cubic BaZrO$_3$, -0.75% (001) biaxial strain by DFT-PBE => calculated electronic band gap 3.1 eV; vs experiment: unstrained BaZrO3 (cubic perovskite, Pm-3m): band gap = 5.3 eV
ScAsO4 (I-4) by DFT-PBE (remark: doubtful: it includes the strain energy of another functional's geometry) => enthalpy of formation -2.2 eV/atom
InGa$_4$ScN$_6$ (#8) by DFT-PBEsol => electron effective mass 0.17 m0
GaAl2BN4 (Pmm2) by DFT-PBEsol (remark: doubtful: it includes the strain energy of another functional's geometry) => ΔE relative to the Pm configuration -3.138 meV per atom
cubic TiH$_2$ by PBEsol+SOC => mean atomic volume 7 Å^3/atom; vs experiment: volume = 7.42 Å³/atom (diffraction)
Zn$_2$SeS (#156) by DFT-PBEsol => a-axis lattice constant 3.879 Å, cell parameter along the c axis 12.75 Å, D$_{calc}$ 4.835 g/cc, average nearest-neighbor distance 2.359 Å, smallest first-neighbour distance of zinc 2.319 Å, longest Zn bond length in the first coordination shell 2.445 Å
MgCd2ZnS4 (Cm) by vdW-DF-C09 => electron effective mass 0.17 m0
CoNi$_3$Si$_8$ (#65), uniaxially strained by -3% along [001] by DFT-PBE => longest Si bond length in the first coordination shell 2.736 Å, average strain perpendicular to the loading direction 1.077 %
Tl$_2$NiZrTe$_4$ (#121) by DFT (r2SCAN) => maximum site-projected spin moment 1.140 μ_B
Zr$_2$VN$_3$ (#187), constrained to the Nb$_2$VN$_3$ lattice by DFT-PBEsol => density of states within about 0.2 eV of the Fermi energy 0.546 states/eV per atom
CdSn$_2$O$_3$, two-dimensional (2D) nanosheet, constrained to the MgSn$_2$O$_3$ lattice by hybrid DFT (HSE06) => calculated E$_g$ (direct) 2.114 eV
B4 MgSe by PBEsol+SOC => mean atomic volume 26 Å^3/atom